Sr2CuO2Cl2 (I4/mmm): calculated and measured properties

### Electronic dielectric constant
| source | value | notes |
|---|---|---|
| r2SCAN with independent particles and r2SCAN's gap, on the r2SCAN structure | 5.4 | calculated |
| r2SCAN with independent particles and G0W0's gap, on the r2SCAN structure | 4.48 | calculated |
| HSE06+D3 | 3.82 | calculated |
| PBE0 | 3.68 | calculated |
| B3LYP | 3.8 | calculated |
| HSEsol | 3.86 | calculated |
| HSE06 | 3.7 | calculated |
| r2SCAN with independent particles and HSE06's gap, on the r2SCAN structure | 3.87 | calculated |
| r2SCAN shifted to the HSE06 gap | 3.87 | calculated |
| lab | 3.8 | quoted experimental value |

### Highest zone-center phonon (calculated without LO-TO splitting)
| source | value | notes |
|---|---|---|
| r²SCAN | 510 cm⁻¹ | calculated |
| lab | 525 cm⁻¹ | infrared |
| lab | 512 cm⁻¹ | infrared |

### Magnon bandwidth
| source | value | notes |
|---|---|---|
| r2SCAN linear response | 480 meV | calculated |
| r²SCAN | 467 meV | calculated |
| lab | 310 meV | highest magnon energy |